zinc-blende CdTe [F-43m], at 4 GPa by LDA -> cell volume per atom 30.9 Å³/atom; vs measured: CdTe (F-43m) at ambient pressure: volume 34.01 Å³/atom (diffraction)
HfNiGe [No. 216] by PET-OMat-S (machine-learned potential) -> polycrystalline shear modulus in the Voigt-Reuss-Hill approximation 84.36 GPa, Young's modulus (Voigt–Reuss–Hill average) 211.2 GPa, C11 252.3 GPa, C12 86.68 GPa, C44 85.42 GPa, Poisson's ratio (Hill) 0.252
CaY2FeO6 [No. 148] by GGA-PBEsol -> magnetic moment per atom 0.20 μ_B/atom
ordered Hf0.5Zr0.5O2 [No. 7] by GGA-PBEsol -> reciprocal of the direction-averaged inverse hole effective mass 1.941 m_e
ordered Hg0.5Mg0.5S [No. 156], under uniaxial strain of +2% in the [0001] direction, other dimensions fixed by PBE0@PBE -> calculated smallest valence-to-conduction band gap at the same k-point 2.299 eV
TlNbCGe [No. 160] by GGA-PBE -> cell volume per atom 21.7 Å³/atom
Pb3GeSn2 [No. 8] by r²SCAN -> ΔH_f 0.14 eV atom⁻¹
PbFCl-type calcium hydride bromide, (001) plane strained biaxially by +2% by r2SCAN+D3(BJ) -> calculated smallest valence-to-conduction band gap at the same k-point 4.303 eV
manganese(II) telluride [No. 194] by PBE+rVV10L -> magnetic moment per atom 0.00 μ_B/atom
15R-zinc sulphide by MACE-MPA-0+D3(BJ) (machine-learned potential) -> energy per atom referenced to the P3m1 structure 1.12 meV/atom
matlockite (PbFCl) by GGA-PBEsol -> cell volume per atom 19.8 Å³/atom; vs measured: volume 20.40 Å³/atom (diffraction)
CuPt-type In0.5Al0.5P by GFN1-xTB (tight binding) -> cell volume per atom 23.8 Å³/atom
Zn6GaBi [R-3m], on the lattice of Cd6GaBi by GGA-PBE -> average nearest-neighbor distance ⟨d_NN⟩ 2.962 Å, d_avg (Zn site to first-shell neighbours) 3.273 Å
hexagonal-diamond Ge [P63/mmc] by Tersoff (force field) -> polycrystalline shear modulus in the Voigt-Reuss-Hill approximation 58.08 GPa, Young's modulus (Voigt–Reuss–Hill average) 138.8 GPa, C11 156.7 GPa, C12 39.41 GPa, C13 31.25 GPa, C33 164.9 GPa; vs measured: Ge (Fd-3m): shear modulus 54.8 GPa, Young's modulus 128 GPa
VSnSe4 [P-3m1] by PBE+D3(BJ) -> theoretical density 6.003 g/cm3, average nearest-neighbor distance ⟨d_NN⟩ 2.613 Å, cell length a 3.650 Å, unit cell dimension c 11.64 Å, average nearest-neighbor distance at the 6-coordinate V site 2.544 Å
BiAlO3 [R3m], +0.5% biaxial strain in the (0001) plane by GGA-PBEsol -> ε_⊥ (normal to the (0001) plane) -0.144 %
ordered W0.5Mo0.5S2 [No. 160], [1-100] axis strained uniaxially by +1.5% by PBE+D3(BJ) -> average lateral strain -0.314 %
19H-silicon carbide, +3% (0001) biaxial strain, out-of-plane dimension fixed by GGA-PBE -> elastic strain energy 31.81 meV/atom, half-trace of the in-plane stress tensor (compression negative) 15.42 GPa
HfTiV2O8 [Cm], +2.4% biaxial strain in the (010) plane, other dimensions held by PET-OMat-S (machine-learned potential) -> elastic strain energy 15.09 meV/atom, half-trace of the in-plane stress tensor (compression negative) 7.566 GPa
LiNbO3-type magnesium metastannate, [0001] axis strained uniaxially by -1% by rigid-ion Morse (force field) -> elastic strain energy 0.796 meV/atom, stress along the uniaxial loading direction (positive for tension) -2.281 GPa
ordered W0.5Mo0.5O2 [No. 187], (0001) plane strained biaxially by -1% by GW (G₀W₀@PBE) -> calculated smallest valence-to-conduction band gap at the same k-point 2.148 eV
NiAs-type PtSn [P63/mmc], +2% uniaxial strain along [1-100] by GGA-PBEsol -> cell length a 4.173 Å, unit cell dimension c 5.429 Å, theoretical density 12.95 g/cm3, average nearest-neighbor distance ⟨d_NN⟩ 2.731 Å, min. Sn–1NN distance 2.747 Å, maximum first-shell Sn–neighbour separation r_max 2.751 Å; vs measured: unstrained PtSn (NiAs type, P63/mmc): a = 4.1, c = 5.43 Å (composition may deviate from nominal); unstrained PtSn (niggliite, nickeline group, P63/mmc): density 13.18 g/cm³
ordered In0.5AlGa0.5Se3, two-dimensional structure, in-plane strain: +2.4%, biaxial by optB88-vdW -> reciprocal of the direction-averaged inverse hole effective mass 0.585 m_e
La2Y2Lu2O9 [P3m1] by mBJ (remark: doubtful) -> reciprocal of the direction-averaged inverse hole effective mass 6.872 m_e